Calculated properties

## MgSc2Pt2 in Immm
PBEsol results
computed band gap Eg: 0.00 eV

## CsRbCa2P2 in P4mm
LDA results
computed band gap Eg: 1.57 eV

## 1T-HfS2 in P-3m1, -4.5% uniaxial strain along [11-20]
GW (G₀W₀@LDA) results
computed band gap Eg: 1.55 eV
expt.: unstrained HfS2 (1T layered, P-3m1): band gap = 2.0 eV

## BaBiAsB2O7 in R3
N12-SX results
computed band gap Eg: 4.70 eV

## TiMoGe2Si2 in C2
HSE06 results
computed band gap Eg: 0.00 eV

## SrCu3Si2 in P6/mmm
HISS results
computed band gap Eg: 0.00 eV

## zincite (ZnO)
HSE06 results
computed band gap Eg: 2.51 eV
expt.: band gap = 3.37 eV (wurtzite, bulk)

## hexagonal WSi2
HSE06 results
computed band gap Eg: 0.45 eV
expt.: WSi2 (hexagonal, P6222): band gap = 0.4 eV (film, from temperature dependence of resistivity, resistivity versus temperature)

## Ba2AuAl7 in P-4m2
PBEsol results
computed band gap Eg: 0.00 eV

## Ca2TaNO3 in Cmcm
evGW0@PBEsol results
computed band gap Eg: 2.17 eV

## Cs2MgGeTe4 in I-42m
HISS results
computed band gap Eg: 2.04 eV

## cubic Cs2NaAlF6 in Fm-3m
HSE06 results
computed band gap Eg: 9.01 eV

## V3SnO8 in Immm
r²SCAN results
computed band gap Eg: 0.00 eV

## Cs3NaMoWO8 in P3m1
HSE06 results
computed band gap Eg: 6.36 eV

## GaAlIn2PAs3 in Pmm2
HISS results
computed band gap Eg: 1.76 eV

## TlAlPAs in R3m
MS2 results
computed band gap Eg: 0.49 eV

## Sr2MnWO6 in I4/m
PBEsol results
remark: not the ground state
computed band gap Eg: 0.00 eV

## BaMg2P2 in I4/mmm
PBEsol results
computed band gap Eg: 0.53 eV

## Sc2InN3 in P-3m1, 2 GPa
LDA results
computed band gap Eg: 0.92 eV

## cubic perovskite CsHgF3, under biaxial strain of -3.6% in the (111) plane
PBEsol+D3(BJ) results
computed band gap Eg: 0.91 eV

## Mg4CdZnO6 in P-3m1
HSE06 results
computed band gap Eg: 3.90 eV

## SrPdCu4 in P-6m2
HSE12s results
computed band gap Eg: 0.00 eV

## Li2CdSiSe2STe in Cm
HSE06 results
computed band gap Eg: 2.54 eV

## CaAuAgGe2 in I-4m2, in the CaAuCuGe2 lattice
HISS+SOC results
computed band gap Eg: 0.00 eV